First-principles data

Within r²SCAN, a bismuth atom occupying a sulfur lattice site (site 8 of 8) in Zn₃MgS₄ (P3m1) (with 4.17% bismuth) is found to have an a-axis length of 3.874 Å, a lattice parameter c of 25.55 Å, a mean distance between the dopant and its 4 nearest neighbours of 2.628 Å and a relative change in mean atomic volume of 2.151 %. Within r²SCAN, AlGaBa (P3m1) is found to have an a-axis length of 4.471 Å and a lattice parameter c of 5.201 Å. Sr2CuSi2O7 (P-421m) was studied in HSE06, where its a-axis length equals 8.122 Å and its lattice parameter c equals 5.077 Å. Within r²SCAN, Ni₃Fe₃Mn₂ (P4mm) is found to have an a-axis length of 3.607 Å, a lattice parameter c of 7.372 Å, a density of 7.853 g/cm^3, a nearest-neighbor distance averaged over all atoms of 2.510 Å and a mean nearest-neighbour (NN) distance of manganese for a coordination number of 12 of 2.571 Å. A silicon atom occupying a carbon lattice site in 211 MAX phase AlV₂C (substitution level 1/8) was studied in r²SCAN, where its a-axis length equals 2.930 Å, its lattice parameter c equals 13.16 Å, its mean distance between the dopant and its 6 nearest neighbours equals 2.202 Å and its relative change in mean atomic volume equals 3.621 %. Within r²SCAN, MgCuAs (P63mc) is found to have an a-axis length of 4.098 Å, a lattice parameter c of 6.734 Å, a density of 5.519 g/cm^3, a nearest-neighbor distance averaged over all atoms of 2.547 Å and a shortest interatomic distance of 2.486 Å. In the lab, GaCs3P2 (P21/c) shows a = 11.173, b = 8.661, c = 18.939 Å (diffraction, on the paper's own axes). GaCs₃P₂ (P2₁/c) was studied in r²SCAN, where its a-axis length equals 11.23 Å, its lattice constant b equals 8.745 Å, its lattice parameter c equals 19.07 Å and its β (conventional cell) equals 99.64 °. Ni₂La₂GeSi (P4mm) was studied in r²SCAN, where its a-axis length equals 4.210 Å and its lattice parameter c equals 6.955 Å. Within GGA-PBEsol, a (001)-oriented slab of Ce₂S₃ (~8 Å thick) is found to have an a-axis length of 3.971 Å, a lattice constant b of 7.335 Å, a nearest-neighbor distance averaged over all atoms of 2.743 Å and a vertical height h between the lowest and highest atoms of 7.011 Å. Sc₁₀Ge₃Te₃ (P6̄2m) was studied in r²SCAN, where its a-axis length equals 8.217 Å and its lattice parameter c equals 5.825 Å. Al₂Zn₂MgBa (P3̄m1) was studied in r²SCAN, where its a-axis length equals 4.464 Å and its lattice parameter c equals 7.949 Å. Within r²SCAN, a tungsten atom occupying a niobium lattice site in Nb₂TaZr (P4/mmm) (with 25% tungsten) is found to have an a-axis length of 3.314 Å, a lattice parameter c of 6.859 Å, a mean distance between the dopant and its 14 nearest neighbours of 3.083 Å and a relative change in mean atomic volume of -2.113 %. Within r²SCAN, a silver atom occupying a tungsten lattice site in WP₂ (C2/m) (with 16.7% silver) is found to have an a-axis length of 8.618 Å, a lattice constant b of 3.244 Å, a lattice parameter c of 7.499 Å, a mean distance between the dopant and its 11 nearest neighbours of 2.816 Å and a relative change in mean atomic volume of 3.396 %. PtIrCaSi₂ (P4/nmm) was studied in r²SCAN, where its a-axis length equals 4.116 Å, its lattice parameter c equals 10.03 Å, its density equals 9.449 g/cm^3, its nearest-neighbor distance averaged over all atoms equals 2.567 Å and its shortest interatomic distance equals 2.407 Å. An indium atom occupying a scandium lattice site (site 2 of 2) in GaSc₄N₅ (I4/mmm) (substitution level 1/20) was studied in r²SCAN, where its a-axis length equals 3.171 Å, its lattice parameter c equals 22.25 Å, its mean distance between the dopant and its 6 nearest neighbours equals 2.311 Å and its relative change in mean atomic volume equals 0.484 %. A gold atom occupying a cobalt lattice site in CoIr₃ (Imm2) (substitution level 1/9) was studied in GGA-PBEsol, where its a-axis length equals 2.697 Å, its lattice constant b equals 8.618 Å, its lattice parameter c equals 4.658 Å, its mean distance between the dopant and its 12 nearest neighbours equals 2.737 Å and its relative change in mean atomic volume equals 1.329 %.